DFT results

tetragonal K4TeSe (P4/mmm) by PET-OMAD-S (machine-learned potential) => modulus of rigidity (Hill average) 8.00 GPa, polycrystalline Young's modulus (Hill) 20.41 GPa, C11 24.37 GPa, C12 10.78 GPa, C13 9.77 GPa, C33 26.95 GPa
tetragonal Ti-Ir-Pt compound TiIrPt2 (P4/mmm) by PET-OMat-S (machine-learned potential) => modulus of rigidity (Hill average) 139.8 GPa, polycrystalline Young's modulus (Hill) 354.0 GPa, C11 380.4 GPa, C12 184.4 GPa, C13 186.7 GPa, C33 387.3 GPa
trigonal copper indium diselenide (P3m1) by DFT-LDA => modulus of rigidity (Hill average) 19.89 GPa, polycrystalline Young's modulus (Hill) 54.12 GPa, C11 96.19 GPa, C12 55.82 GPa, C13 39.66 GPa, C33 120.5 GPa; vs measured: CuInSe2 (I-42d): shear modulus 21.81 GPa (polycrystal, 295 K, from pulse-echo speeds of sound); CuInSe2 (chalcopyrite, I-42d): Young's modulus 68.8 GPa (ultrasound)
monoclinic In3AlAsSb3 (Pm) by SOGGA => modulus of rigidity (Hill average) 22.36 GPa, polycrystalline Young's modulus (Hill) 58.27 GPa, Hill-averaged Poisson ratio 0.303, hardness (Vickers, empirical estimate) 3.377 GPa, speed of sound (longitudinal, polycrystalline) 3.828 km s⁻¹, speed of sound (shear waves, polycrystal) 2.036 km s⁻¹